[HISS] vacancy-ordered double perovskite potassium hexachlorotitanate(IV): calculated Eg = 4.14 eV
[r2SCAN+D3(BJ)-ATM] Zr2RuZn (P4/mmm), (110) face, 6.9 Å thick film: E_vac − EF = 4.05 eV
[MS0] graphite (carbon) (P6_3/mmc), substitutional Al atom (Al_C) (site 1 of 2), 1-in-48 replacement (remark: doubtful: the moment doesn't fit the electron count, so bands are partly filled on this k-mesh): M_tot per cell = 0.693 μB, maximum spin magnetic moment on a single atom = 0.065 μB
[DFT-PBEsol] FeCo5, (010) slab, ≈10-Å-thick layer: near-Fermi-level density of states (DOS, window half-width ≈ 0.2 eV) = 1.214 states/eV per atom, spin polarization ratio near the Fermi energy = -65.74 %, maximum spin magnetic moment on a single atom = 2.496 μB
[DFT (LDA)] TiRh2Pd (P4/mmm): near-Fermi-level density of states (DOS, window half-width ≈ 0.4 eV) = 0.852 states/eV per atom
[DFT-r2SCAN] Nb3Ni5Sb5 (C2): direction-averaged hole mass mh (harmonic mean) = 0.926 m₀
[DFT-HSE06] delta-Al3Ni2, Si atom occupying a Ni lattice site (Si_Ni), 1-in-18 replacement: near-Fermi-level density of states (DOS, window half-width ≈ 0.4 eV) = 0.183 states/eV per atom
[DFT-HSE06] HgIn4Sb4Se (Cm): calculated Eg = 0.16 eV
[DFT-r2SCAN] Mg4LaY (F-43m), Li substituting for Mg, 1 in 32: energy of substitution = 0.28 eV
[PET-OMat-S (machine-learned potential)] La2NiAgZn (P2_1/m): atomic volume = 23.9 Å^3/atom
[DFT-r2SCAN] α-Y2NCl3: unit cell dimension a = 12.83 Å, lattice parameter b = 6.689 Å, cell parameter along the c axis = 6.115 Å [experimental value: a = 12.761, b = 6.676, c = 6.1 Å (on the paper's own axes)]
[TM] ZrCoGe (P4/nmm), (001) face, 19.2 Å thick film: near-Fermi-level density of states (DOS, window half-width ≈ 0.2 eV) = 0.776 states/eV per atom
[DFT (LDA)] TiPdPb (F-43m), Al substituting for Pb, 1 in 8 (remark: doubtful): M_tot per cell = 0.000 μB, maximum spin magnetic moment on a single atom = 0.000 μB
[DFT (LDA)] La2Ir2Cu (C2/m), Hf atom occupying a La lattice site (Hf_La), 1-in-12 replacement: near-Fermi-level density of states (DOS, window half-width ≈ 0.4 eV) = 0.628 states/eV per atom
[r2SCAN-L] HfNbV2C4 (R3m): near-Fermi-level density of states (DOS, window half-width ≈ 0.4 eV) = 0.420 states/eV per atom
[DFT-PBEsol] RbKSb2S4 (C2), neutral Rb vacancy defect (Vac_Rb), vs. pure elements, 32 atoms/cell: formation enthalpy = 3.32 eV
[DFT-PBEsol] HfPdCu (P4/mmm), (110) surface, 7.1 Å film: specific surface energy = 1.76 J/m2
[DFT-r2SCAN] mullite-type Bi2Al4O9, Zn atom occupying a Bi lattice site (Zn_Bi), 1-in-4 replacement: energy of substitution = 1.97 eV
[DFT-r2SCAN] SrV3O7 (Pmmn), Bi atom occupying a vanadium lattice site (Bi_V) (9-fold site), 1-in-12 replacement: unit cell dimension a = 5.268 Å, lattice parameter b = 10.62 Å, cell parameter along the c axis = 5.514 Å, average nearest-neighbor distance at the doped site = 2.059 Å, volumetric strain based on volume per atom = 3.122 %
[MS-B86bl] PtB (P-3m1): near-Fermi-level density of states (DOS, window half-width ≈ 0.2 eV) = 0.094 states/eV per atom
[MS1] NaCd2InS4 (I-42m), (100) face, 15.1 Å thick film: electron affinity (EA) = 4.29 eV
[SevenNet-l3i5 (machine-learned potential)] La2PtGa (P2_1/m), neutral interstitial N atom (N_i), vs. pure elements, 32 atoms/cell: formation enthalpy = -1.76 eV
[DFT-r2SCAN] Fe3Ni4Al (C2/m), Cu atom occupying an Al lattice site (Cu_Al), 1-in-4 replacement: unit cell dimension a = 5.126 Å, lattice parameter b = 5.129 Å, cell parameter along the c axis = 7.350 Å, mean dopant-site bond length (CN = 12) = 2.498 Å, volumetric strain based on volume per atom = -0.611 %
[DFT-r2SCAN] SnGe3Si10 (R3m), neutral Si vacancy defect (Vac_Si) (site 4 of 10), periodic cell with 42 atoms: near-Fermi-level density of states (DOS, window half-width ≈ 0.4 eV) = 0.134 states/eV per atom